{"compound": "Sr2CaSe3", "space_group": "P-3m1", "method": "GGA-PBEsol", "orientationally averaged effective hole mass (harmonic average) [m₀]": 0.393, "polycrystalline shear modulus in the Voigt-Reuss-Hill approximation [GPa]": 30.63, "modulus of elasticity (Hill average) [GPa]": 75.65, "c11 [GPa]": 85.59, "c12 [GPa]": 24.59}
{"compound": "α-GeTe", "space_group": "R3m", "system": "+1% biaxial strain in the (0001) plane", "method": "DD-r²SCANH", "theoretical Eg^dir [eV]": 0.942}
{"compound": "Zr2AuAs4", "space_group": "P-4m2", "method": "DFT-LDA", "mean atomic volume [A^3/atom]": 18.7}
{"compound": "Sc4CuAg3", "space_group": "Im-3m", "method": "DFT-LDA", "shear sound speed (polycrystalline) [km s⁻¹]": 2.320, "θD from elastic constants [K]": 296.4}
{"compound": "InGa5ScSb7", "space_group": "R3m", "method": "SG4", "remark": "doubtful: the gap is so narrow that the bands may be crossed or inverted", "theoretical Eg^dir [eV]": 0.083}
{"compound": "β-GaS", "system": "-2.25% strain applied along the [0001] axis", "method": "r²SCAN+D3(BJ)", "lattice parameter a [angstrom]": 3.584, "lattice parameter c [angstrom]": 15.14, "ρ_calc [g/cc]": 4.016, "nearest-neighbor distance averaged over all atoms [angstrom]": 2.325, "shortest center-to-vertex distance in the Ga coordination polyhedron [angstrom]": 2.325, "maximum first-shell bond length around gallium [angstrom]": 2.428, "lab value": "unstrained GaS (GaS type, P63/mmc): a = 3.586 Å; unstrained GaS (hexagonal (lamellar), P63/mmc): density = 3.86 g/cm³"}
{"compound": "Cs2KRbPt2C4", "space_group": "Cm", "system": "(010) biaxial strain, ε = -1%", "method": "PET-OMat-S (machine-learned potential)", "lowest optical phonon frequency at Γ (imaginary shown as negative) [cm-1]": 27.21}
{"compound": "YFe2SiP", "space_group": "I4mm", "method": "PBEsol+DMFT", "maximum PM-phase persistent d-shell moment [μB]": 0.176, "maximum instantaneous local moment of a d shell [μB]": 1.664, "ratio of the quasiparticle effective mass to the band mass": 1.277}
{"compound": "MgRh2Al", "space_group": "P4/mmm", "method": "HISS", "lowest optical phonon frequency at Γ (imaginary shown as negative) [cm-1]": 144.9}
{"compound": "Ba2CaB2Te2Se4", "space_group": "P-1", "method": "SevenNet-0+D3(BJ) (machine-learned potential)", "remark": "without LO-TO splitting", "ω_max(Γ) [cm-1]": 647}
{"compound": "In2Al4N3As3", "space_group": "P3m1", "method": "DFT-LDA", "density of states N(E) averaged over approximately EF ± 0.4 eV [states/eV per atom]": 0.075}
{"compound": "ZnCd5S4Se2", "space_group": "Cm", "method": "GGA-PBEsol", "theoretical Eg^dir [eV]": 0.873}
{"compound": "MgYZn2In", "space_group": "F222", "method": "r2SCAN meta-GGA", "density of states N(E) averaged over approximately EF ± 0.4 eV [states/eV per atom]": 0.431, "highest zone-center phonon frequency of the computed cell [cm-1]": 281.6}
{"compound": "cubic ScN", "system": "+4.5% [111] uniaxial strain, lateral dimensions fixed", "method": "HSE06 hybrid DFT", "theoretical bandgap [eV]": 0.87, "lab value": "unstrained ScN (rock salt, Fm-3m): band gap = 1.2 eV (ARPES)"}
{"compound": "Zr3Nb3C4", "space_group": "C2", "method": "GGA-PBEsol", "density of states N(E) averaged over approximately EF ± 0.2 eV [states/eV per atom]": 0.614, "polycrystalline shear modulus in the Voigt-Reuss-Hill approximation [GPa]": 123.3, "modulus of elasticity (Hill average) [GPa]": 312.5, "νH": 0.267, "polycrystalline longitudinal elastic wave velocity vl [km s⁻¹]": 7.334, "shear sound speed (polycrystalline) [km s⁻¹]": 4.133}
{"compound": "FrRb2TaO4", "space_group": "I-42m", "system": "in the FrK2TaO4 lattice", "method": "HSE06 hybrid DFT", "nearest-neighbor distance averaged over all atoms [angstrom]": 2.227, "average nearest-neighbor distance at the 4-coordinate Rb site [angstrom]": 2.664}
{"compound": "Hf2PtS6", "space_group": "P-3m1", "method": "GLLB-SC", "electron band mass [m₀]": 0.63}
{"compound": "K2PdS2", "space_group": "Cmc21", "method": "r2SCAN meta-GGA", "formation energy per atom [eV/atom]": -1.08}
{"compound": "Mn2CoGe", "space_group": "F-43m", "system": "+4.5% shear strain between [110] and [001]", "method": "GGA-PBEsol", "remark": "doubtful", "density of states N(E) averaged over approximately EF ± 0.2 eV [states/eV per atom]": 0.825, "avg. Fermi velocity vF [10⁵ m/s]": 1.256, "DOS spin polarization near EF [%]": 96.88, "maximum atom-resolved spin moment [μB]": 2.616, "strain energy per atom [meV atom⁻¹]": 10.34, "shearing stress [GPa]": 6.580}
{"compound": "IrPt4", "space_group": "I4/m", "system": "+2% strain applied along the [110] axis", "method": "MACE-MPA-0 (machine-learned potential)", "lowest optical phonon frequency at Γ (imaginary shown as negative) [cm-1]": 83.07}
{"compound": "HfS2", "space_group": "R-3m", "method": "vdW-DF-cx", "mean atomic volume [A^3/atom]": 22.3}
{"compound": "Mg2H2O3", "space_group": "P-3m1", "system": "-1% strain applied along the [11-20] axis", "method": "HSE06+D3", "mean atomic volume [A^3/atom]": 8.3}
{"compound": "BaPtO3", "space_group": "Cmcm", "system": "in the SrPtO3 lattice", "method": "r2SCAN meta-GGA", "nearest-neighbor distance averaged over all atoms [angstrom]": 2.118, "average nearest-neighbor distance at the 8-coordinate Ba site [angstrom]": 2.595}
{"compound": "Sr3Sc2Au2O5Se2", "space_group": "I4/mmm", "method": "r2SCAN meta-GGA", "electron band mass [m₀]": 0.39}
{"compound": "Lu2CrO6", "space_group": "I-42m", "method": "GGA-PBEsol", "total (electronic + ionic) dielectric constant": 12.8}
{"compound": "HfMoN2", "space_group": "P312", "method": "HSE06 hybrid DFT", "formation energy per atom [eV/atom]": -0.90}
{"compound": "SnPbSeTe", "space_group": "P6_3mc", "method": "M06-SX", "theoretical Eg^dir [eV]": 1.290}
{"compound": "Sn2Pb2STe2Se", "space_group": "Pm", "method": "HSE06 hybrid DFT", "theoretical bandgap [eV]": 1.10}
{"compound": "SrCuAgSiSSe3", "space_group": "P1", "method": "GGA-PBEsol", "orientationally averaged effective hole mass (harmonic average) [m₀]": 0.887, "polycrystalline shear modulus in the Voigt-Reuss-Hill approximation [GPa]": 17.50, "modulus of elasticity (Hill average) [GPa]": 46.24, "νH": 0.321, "polycrystalline longitudinal elastic wave velocity vl [km s⁻¹]": 3.588}
{"compound": "Zn3BiClI2", "space_group": "Pm", "method": "GGA-PBEsol", "remark": "without LO-TO splitting", "ω_max(Γ) [cm-1]": 215}
{"compound": "K3Lu3Se2S4", "space_group": "C2/m", "method": "r²SCAN+D3(BJ)", "remark": "doubtful", "electron band mass [m₀]": 0.57}
{"compound": "Sc4Se3Te3", "space_group": "Cm", "method": "HSE06+D3", "ρ_calc [g/cc]": 4.919, "nearest-neighbor distance averaged over all atoms [angstrom]": 2.754, "lattice parameter a [angstrom]": 20.05, "unit-cell parameter b [angstrom]": 3.959, "lattice parameter c [angstrom]": 6.846, "angle β between the conventional lattice vectors a and c [deg]": 96.64}